DFT results

1. Ba$_{3}$As$_{2}$O$_{8}$(01$\bar{1}$5) [R$\bar{3}$m] on top of CuInSe$_{2}$(103) [I$\bar{4}$2d]: r2SCAN+rVV10 with HSE06 band edges ΔE$_{v}$ (Ba$_{3}$As$_{2}$O$_{8}$ relative to CuInSe$_{2}$) -3.68 eV, ΔE$_{c}$ (Ba$_{3}$As$_{2}$O$_{8}$ relative to CuInSe$_{2}$) 1.85 eV
2. Sn(100) [I4$_{1}$/amd]/SrHg(110) [Pm$\bar{3}$m] interface: r2SCAN+rVV10 interface separation energy 1.38 J/m^2, shortest distance across the interface 2.98 Å, Φ(Sn) − Φ(SrHg) 1.23 eV
3. Cmcm SrSn(010) on Fm-3m Al(111): r2SCAN+rVV10 interface separation energy 0.985 J/m^2, shortest distance across the interface 2.99 Å, Φ(SrSn) − Φ(Al) -2.09 eV
4. InP(110) [F$\bar{4}$3m]/LaSF(001) [P4/nmm] interface: r2SCAN+rVV10 interface separation energy 0.760 J/m^2, shortest distance across the interface 2.66 Å, dipole-induced potential shift at the interface 0.303 eV
5. Ti3NbAl2C2 (P3m1): r²SCAN mass density 4.66 g/cm3, energy relative to the most stable decomposition products 7 meV/atom, atomisation energy per atom 6.12 eV/atom, density of states at the Fermi energy 0.33 per eV per atom
6. AlGa$_{3}$N$_{4}$(010) [Cm] [wurtzite (11-20)]/GaAs(110) [F$\bar{4}$3m] interface: r2SCAN+rVV10 interface separation energy 1.08 J/m^2, shortest distance across the interface 1.94 Å, dipole-induced potential shift at the interface -0.138 eV
7. GaAs/ZnSe heterojunction grown on GaAs(110): HSE06 + SOC (remark: this method failed a lab check: barrier for electrons) ΔE$_{c}$ (ZnSe relative to GaAs) 0.0679 eV [measured: the interface of GaAs with ZnSe: conduction band offset = 0.05 eV (in size, crystalline ZnSe on GaAs(100), photoemission)]
8. TaGe2 (P6222), compare: mixture: RPBE V$_{RPBE}$ 16.71 Å³ per atom, RPBE enthalpy of formation ΔH$_{f}$ at 0 K -0.181 eV/atom [measured: volume = 15.79 Å³/atom (diffraction)]
9. InGaN$_{2}$(100) [Pmc2$_{1}$] [wurtzite (11-20)] on top of Zn$_{2}$SnO$_{4}$(101) [Imma] [spinel (111)]: r2SCAN+rVV10 with HSE06 band edges ΔE$_{v}$ (InGaN$_{2}$ relative to Zn$_{2}$SnO$_{4}$) 1.76 eV, ΔE$_{c}$ (InGaN$_{2}$ relative to Zn$_{2}$SnO$_{4}$) 0.537 eV
10. I-4 Zr3Te(100) on C2/c Ba2ZnO3(001): r2SCAN+rVV10 (remark: this method failed a lab check: work of separation) interface separation energy 1.81 J/m^2
11. SrIn$_{2}$P$_{2}$(0001) [P6$_{3}$/mmc] on top of LaOF(101) [P4/nmm]: r2SCAN+rVV10 with HSE06 band edges ΔE$_{v}$ (SrIn$_{2}$P$_{2}$ relative to LaOF) 2.90 eV, ΔE$_{c}$ (SrIn$_{2}$P$_{2}$ relative to LaOF) -2.49 eV
12. orthorhombic Th$_{2}$Co$_{2}$Tl (Cmmm): r²SCAN mass density 12.07 g/cm3, energy relative to the most stable decomposition products -12 meV/atom, atomisation energy per atom 4.89 eV/atom, density of states at the Fermi energy 0.68 per eV per atom
13. P4/nmm ZrSiS(001) on Pnna GeAsSe(001), fit 2: r2SCAN+rVV10 shortest distance across the interface 3.59 Å, dipole-induced potential shift at the interface 0.0204 eV
14. Ni(100) [Fm$\bar{3}$m] on an InTaO$_{4}$(11$\bar{1}$) [P2/c] substrate: r2SCAN+rVV10 with HSE06 band edges (remark: this method failed a lab check: a barrier's change between two metals on one substrate) n-type Schottky barrier 1.74 eV, p-type Schottky barrier 3.62 eV
15. HgCdS (Hg content 43.75%)/Hg$_{0.375}$Mg$_{0.625}$S$_{0.4375}$Se$_{0.5625}$ heterojunction grown on InP(001): HSE06 + SOC ΔE$_{c}$ (Hg$_{0.375}$Mg$_{0.625}$S$_{0.4375}$Se$_{0.5625}$ relative to Hg$_{0.4375}$Cd$_{0.5625}$S) 0.633 eV, ΔE$_{v}$ (Hg$_{0.4375}$Cd$_{0.5625}$S relative to Hg$_{0.375}$Mg$_{0.625}$S$_{0.4375}$Se$_{0.5625}$) 0.0836 eV, calculated band gap E$_{g}$ of Hg$_{0.4375}$Cd$_{0.5625}$S 1.27 eV, calculated band gap E$_{g}$ of Hg$_{0.375}$Mg$_{0.625}$S$_{0.4375}$Se$_{0.5625}$ 1.98 eV
16. ML PtSe$_{2}$/Pt(100) interface: r2SCAN+rVV10 ideal work of separation (unrelaxed) 1.77 J/m^2, height of the monolayer above the substrate surface 2.20 Å, WF of the contact 5.80 eV, vacuum-level shift ΔE$_{vac}$ upon sheet adsorption -0.710 eV